Calculated properties

crystal & space group & experimental value & functional & remark & calculated VBM–CBM gap [eV] \\
\hline
MnCo$_2$Rh & F$\bar{4}$3m & - & r2SCAN meta-GGA & - & 0.00 \\
holmium oxybromide & Pmmn & - & r²SCAN+rVV10 & 4f levels left out & 4.94 \\
Al2Sn2O5 & P21/c & - & r²SCAN+rVV10 & - & 1.89 \\
ZrCo$_2$Ag & P$\bar{1}$ & - & r2SCAN meta-GGA & - & 0.00 \\
strontium carbonate & C2/c & - & r2SCAN meta-GGA & - & 5.80 \\
NaCaP & P4/nmm & - & HSE06 hybrid DFT & - & 2.08 \\
Ge2SeS & P21/m & Ge2SeS (alloy, Pnma): band gap = 1.28 eV (optical absorption) & HSE06 hybrid DFT & - & 0.82 \\
Ag$_2$TiSnO$_6$ & P2/m & - & r²SCAN+rVV10 & - & 0.00 \\